Computed values

When unstrained VAu4 (I4/m) is measured, the ordered moment is 1 μB (for V, pulsed-field magnetization). Calculations on VAu$_4$ [C2/m] (+3% (100) biaxial strain) with PBEsol yield a N(E) within ~0.4 eV of E$_F$ of 0.780 states/eV per atom, a maximum spin magnetic moment on a single atom of 2.078 Bohr magnetons, a strain energy per atom of 13.88 meV atom⁻¹ and an avg. in-plane stress (+ = tension) of 4.159 GPa.
Calculations on CoIr$_3$Ge$_2$ [P3m1] with PET-OMat-S (machine-learned potential) yield a frequency of the lowest Γ-point optical mode (negative values denote imaginary frequencies) of 50.73 cm-1.
Calculations on LuRu$_2$GaC [Cmcm] with PBEsol yield an enthalpy of formation of -0.36 eV/atom.
Experiment gives SnS2 (P-3m1) at ambient pressure a smallest direct gap of 2.88 eV (optical measurement). Calculations on SnS2 [Fd-3m] (at 1 GPa) with PBEsol+D3(BJ) yield a calculated min. direct gap of 0.992 eV.
Calculations on Sr$_2$TaNbN$_2$O$_4$ [I4] with HSE06 yield a unit-cell edge length a of 5.572 Å, a unit-cell edge length c of 8.548 Å, a calculated density of 6.772 g/cm³ and a mean nearest-neighbour (NN) spacing of 2.049 Å.
Calculations on NbTi$_2$Si$_2$C$_5$ [P3m1] with revTPSS yield a N(E) within ~0.2 eV of E$_F$ of 0.369 states/eV per atom.
Calculations on Ga4Al3PAs6 [R3m] with GFN1-xTB (tight binding) yield a mean atomic volume of 22.8 Å^3/atom.
With r2SCAN+rVV10, we obtain for PdP2F12 [P-1] a mean atomic volume of 11.5 Å^3/atom.
With rev-vdW-DF2, we obtain for GaBN$_2$ [Aem2] (at a pressure of 2 GPa) (remark: doubtful) a m$_e$* of 0.55 m_e.
With PBE0, we obtain for AgCd$_2$AlTe$_4$ [I-42m] a calculated min. direct gap of 2.363 eV.
Calculations on CdIn$_4$P$_4$S [R3m] with r²SCAN yield an enthalpy of formation of -0.45 eV/atom.
Experimentally, CsCl (Pm-3m) has a band gap of 8.4 eV (approximate, exciton absorption not clearly separated, optical absorption). Calculations on rock-salt caesium chloride [Fm-3m] with HSE06@PBE yield a calculated min. direct gap of 6.352 eV.